Computed values

hollandite KIr4O8 in I4/m, #87 / DFT-PBE / lattice constant a: 10.08 Å / lattice constant c: 3.213 Å / density: 9.520 g/cm³ / mean distance to the nearest neighbour: 2.078 Å / shortest distance from Ir to its first shell of neighbours: 1.971 Å / longest distance from Ir to its first shell of neighbours: 2.082 Å; vs observed: a = 10.049, c = 3.15 Å (110 K, diffraction)
Ga2Al2N3As in Pm, #6, -2% [100] uniaxial strain / DFT-PBEsol / lattice constant a: 5.368 Å / lattice constant b: 3.356 Å / lattice constant c: 5.871 Å / density: 4.873 g/cm³ / mean distance to the nearest neighbour: 1.968 Å / shortest distance from Al to its first shell of neighbours: 1.841 Å
FeGa2Te4 in P-42m, #111 / DFT-PBE / lattice constant a: 5.974 Å / lattice constant c: 6.095 Å / density: 5.386 g/cm³ / mean distance to the nearest neighbour: 2.623 Å
MgCdSSe in R3m / DFT-PBEsol / lattice constant a: 4.163 Å / lattice constant c: 20.27 Å / density: 4.055 g/cm³ / mean distance to the nearest neighbour: 2.494 Å / shortest distance from S to its first shell of neighbours: 2.440 Å / longest distance from S to its first shell of neighbours: 2.542 Å